HSE06 gives the potassium lithium fluoride KLiF2 (Pna2_1) a calculated bandgap energy of 8.67 eV.
HSE06 predicts that the potassium sodium praseodymium arsenide K2NaPrAs2 (P-4m2) (remark: 4f levels left out) has a calculated bandgap energy of 1.93 eV.
r²SCANh gives the sodium copper niobium sulfide NaCuNb2S4 (P3m1) a calculated bandgap energy of 0.65 eV.
HSE06 predicts that the lithium iridium sulfide LiIrS2 (P-3m1) has a calculated bandgap energy of 2.19 eV.
r²SCAN gives Rh2UO6 (P42/mnm) a calculated bandgap energy of 0.65 eV.
HSE06 predicts that C2I5Cl9 (P1) has a calculated bandgap energy of 2.35 eV.
r²SCAN gives the cesium sodium vanadium oxide CsNaV2O6 (I4/mmm) a calculated bandgap energy of 3.38 eV.
PBE predicts that the sodium vanadium hydride NaV2H7 (Cmcm) has a calculated bandgap energy of 0.00 eV.
r²SCAN+U gives the vanadium molybdenum fluoride VMoF6 (P312) a calculated bandgap energy of 1.45 eV.
HSE06 predicts that the tungsten rhenium phosphide WReP (F-43m) has a calculated bandgap energy of 0.00 eV.
r²SCAN predicts that the strontium indium germanide SrInGe (P6_3/mmc) has a calculated bandgap energy of 0.00 eV.
r²SCAN predicts that Ca3La3AlBi2 intermetallic (P-62m) has a calculated bandgap energy of 0.00 eV.
HSE06 predicts that the francium cesium telluride FrCsTe (Pnma) has a calculated bandgap energy of 2.36 eV.
HSE06 predicts that CsNdTe2 (R-3m) (remark: 4f levels left out) has a calculated bandgap energy of 1.87 eV.
HSE06 gives the radium yttrium bismuth oxide Ra2YBiO6 (Fm-3m) a calculated bandgap energy of 3.65 eV.
an optimally tuned hybrid with spin-orbit coupling gives the potassium lithium niobium oxide KLi2NbO4 (P3_121) a calculated bandgap energy of 7.41 eV.
HSE06 predicts that Ca2GeO6Ti (P2_1/c) has a calculated bandgap energy of 4.88 eV.
HSE06 gives the thallium iridium sulfide TlIr3S5 (C2/m) a calculated bandgap energy of 1.10 eV.
r²SCAN+U gives CoGe2O6Sr (C2/m) a calculated bandgap energy of 2.81 eV.
r²SCAN gives the zinc platinum oxide Zn2PtO4 (Imma) a calculated bandgap energy of 1.00 eV.
an optimally tuned hybrid with spin-orbit coupling gives HfNO3Ta (P2_1) a calculated bandgap energy of 4.24 eV. Experiment gives Ta0.5Hf0.5N0.5O1.5 (alloy, P21/c) a band gap of 2.27 eV (diffuse reflectance).
r²SCAN+rVV10 gives the tungsten fluoride WF3 (P6_3/mcm) a calculated bandgap energy of 2.25 eV.
r²SCAN gives NaCd4As3 (R-3m) a calculated bandgap energy of 0.00 eV.
r²SCAN predicts that the cesium copper selenide CsCuSe (Cmcm) has a calculated bandgap energy of 1.92 eV.
HSE06 gives the nickel phosphide NiP2 (Pnnm) a calculated bandgap energy of 0.00 eV. Experiment gives NiP2 (C2/c) an optical gap of 0.73 eV (298 K).
HSE06 predicts that CdO7S2 (C2/c) has a calculated bandgap energy of 5.97 eV.
HSE06 gives ZrSe2S (Pnma) a calculated bandgap energy of 1.45 eV.
r²SCAN predicts that CoLa3Sb4Te2 (P2_1/m) has a calculated bandgap energy of 0.00 eV.
r²SCAN predicts that Mo2N5Si2 (R3m) has a calculated bandgap energy of 0.00 eV.
HSE06 predicts that the barium magnesium oxide BaMgO2 (P3_121) has a calculated bandgap energy of 4.71 eV.
HSE06 gives the lithium strontium calcium fluoride Li2SrCaF6 (R32) a calculated bandgap energy of 9.53 eV.
r²SCAN+rVV10 predicts that the thallium lanthanum hafnium sulfide TlLaHf2S6 (Pmn2_1) has a calculated bandgap energy of 1.24 eV.